As measured, VO2 (Pnma) has a = 9.446 Å (quoted from Muller and Joubert, on the paper's own axes). As measured, unstrained VO2 (paramontroseite, orthorhombic, Pnma) has a density of 4 g/cm³. r2SCAN meta-GGA gives paramontroseite VO2 in Pnma (+2.4% biaxial strain in the (010) plane) an a-axis length of 9.509 Å, a cell parameter along the b axis of 2.823 Å, a lattice constant c of 4.923 Å, a ρ of 4.168 g/cm3, a mean nearest-neighbour distance of 1.861 Å and a minimum distance from O to its nearest neighbors of 1.859 Å. MS1 gives NaLiMgS2 in P3m1 a me* of 0.31 m₀. DFT-LDA gives α-KrF2 in I4/mmm a V/N of 16.2 Å³/atom. DFT (PBEsol) gives Ba2O in P4/nmm a V/N of 39.4 Å³/atom. rVV10 predicts that VTi2Se6 in R-3 has an elastic stiffness constant C13 of 20.85 GPa, an elastic stiffness constant C33 of 45.56 GPa, an elastic stiffness constant C44 of 13.85 GPa, a largest atomic spin magnetic moment of 1.156 μ_B and a Voigt-Reuss-Hill Poisson ratio ν_VRH of 0.263. HSE12s gives CuCN2 in Cmcm (on the lattice of NiCN2) (remark: doubtful: a missing or small moment may come from starting with too little spin, or none) a calculated band-gap energy of 0.00 eV. DFT (PBEsol) gives Nb5As2P3 in P-6m2 a ΔHf of -0.96 eV atom⁻¹. DFT (PBEsol) predicts that MgPo in F-43m has a compression modulus of 31 GPa.